Calculated properties

With r2SCAN, we obtain for LaCaTeSe (P4/mmm) (1 + 1 superlattice) a density of states N(E) averaged over approximately E_F ± 0.4 eV of 0.386 states/eV per atom.
With LAK, we obtain for Cr2CN (P-6m2) (1 + 1 superlattice) a density of states N(E) averaged over approximately E_F ± 0.4 eV of 0.507 states/eV per atom.
Calculations on HfTiW4N2 (P21/m) (2 + 2 superlattice) with TM yield a density of states N(E) averaged over approximately E_F ± 0.4 eV of 0.566 states/eV per atom.
With mBEEF, we obtain for Co5Cu intermetallic (P-6m2) a density of states N(E) averaged over approximately E_F ± 0.4 eV of 0.767 states/eV per atom, a spin polarisation in the vicinity of the Fermi level of -65.46 % and a largest local magnetic moment (spin contribution) of 1.800 μB.
Calculations on MnFe3Co3Pt intermetallic (Pmm2) (1 + 1 superlattice) with PBEsol yield a density of states N(E) averaged over approximately E_F ± 0.4 eV of 1.000 states/eV per atom, a spin polarisation in the vicinity of the Fermi level of -18.36 % and a largest local magnetic moment (spin contribution) of 2.765 μB.
With HSE06, we obtain for Nb6TeS (Pm-3) (1 + 1 superlattice) a density of states N(E) averaged over approximately E_F ± 0.4 eV of 0.449 states/eV per atom.
With MGGAC, we obtain for ordered TiSi0.5Ge0.5 (Pmc2_1) (1 + 1 superlattice) a density of states N(E) averaged over approximately E_F ± 0.4 eV of 0.375 states/eV per atom.
With PBEsol, we obtain for Mo a density of states N(E) averaged over approximately E_F ± 0.4 eV of 0.666 states/eV per atom, a polycrystalline shear modulus in the Voigt-Reuss-Hill approximation of 128.9 GPa, a polycrystalline Young's modulus (Hill) of 335.2 GPa, a C11 of 498.1 GPa, a C12 of 170.7 GPa and a C44 of 109.8 GPa. As measured, Mo (Im-3m) has a shear modulus of 117 GPa (297 K), a Young's modulus of 324 GPa (bcc, 298 K), a C11 of 463.7 GPa (single crystal, 273 K), a C12 of 176 GPa (bcc) and a C44 of 109 GPa (body-centered cubic, quoted earlier experiment).
With OFR2, we obtain for CuNiLaNaAs2 (P3m1) (1 + 1 superlattice) a density of states N(E) averaged over approximately E_F ± 0.4 eV of 0.548 states/eV per atom.
Calculations on ordered Cu2GeSe1.5S1.5 (Pmm2) (2 + 2 superlattice) with TM yield a density of states N(E) averaged over approximately E_F ± 0.4 eV of 0.161 states/eV per atom.
Calculations on HfLi2AgAuHg (Pc) (2 + 2 superlattice) with PBEsol yield a density of states N(E) averaged over approximately E_F ± 0.4 eV of 0.409 states/eV per atom.
Calculations on V3Mo3Sn2 intermetallic (R32) (1 + 1 superlattice) with TPSS yield a density of states N(E) averaged over approximately E_F ± 0.4 eV of 0.578 states/eV per atom.
Calculations on PtIn2 (Fm-3m) with r2SCAN yield a density of states N(E) averaged over approximately E_F ± 0.4 eV of 0.364 states/eV per atom.
Calculations on Sc4Ag2MgCu intermetallic (C2/m) (2 + 2 superlattice) with r2SCAN yield a density of states N(E) averaged over approximately E_F ± 0.4 eV of 0.798 states/eV per atom.
With vdW-DF-cx, we obtain for TiIr2Cu intermetallic (P4/mmm) (remark: doubtful: the average over energy may be far from the value at the Fermi level itself, and can even change the other way) a density of states N(E) averaged over approximately E_F ± 0.4 eV of 0.724 states/eV per atom.
With r2SCAN, we obtain for InAgSeTe (R3m) a density of states N(E) averaged over approximately E_F ± 0.4 eV of 0.255 states/eV per atom.